Q: What does HSE06 give for Ca3Ga2As2S2 [P63/mmc]?
A: The theoretical band gap is 1.46 eV.

Task: estimate the r2SCAN result for gadolinium indium gallium fluoride (GdIn3Ga8F36) [P3].
Answer: density 4.47 g/cm³, energy above competing phases 34 meV/atom and cohesive energy 4.34 eV/atom

Q: What does r2SCAN give for MnTh2N3 [Immm]?
A: The largest atomic moment is 2.39 μB, the magnetisation is 0.00 T, the size of the spin polarisation at Fermi level is 0.00 % and the lead of parallel spins over the best other order is -75 meV per magnetic atom.

Task: estimate the r²SCAN+rVV10 result for the (10-3) surface plane of tantalum trisulphide [P21/m].
Answer: surface energy 0.27 J/m2

Q: What does r2SCAN give for yttrium palladium boride (Y8Pd24B) [Pm-3m]?
A: The energy of formation is -0.91 eV/atom.

Task: estimate the r2SCAN result for Ca2P2O7·H2O [P21/c].
Answer: bulk modulus 45 GPa

Q: What does a constant relaxation time in r²SCAN give for calcium tin telluride (CaSn2Te3) [P-3m1] (temperature: 300, doping: 20)?
A: The Seebeck coefficient with 10²⁰ electrons per cm³ at 300 K from the bands alone is -107 μV/K and the Seebeck coefficient with 10²⁰ holes per cm³ at 300 K from the bands alone is 43 μV/K.

Task: estimate the r²SCAN+rVV10 result for B8 magnesium telluride.
Answer: volume 26.0 Å³/atom
Experiment gives MgTe (P63mc) a volume of 32.42 Å³/atom (diffraction).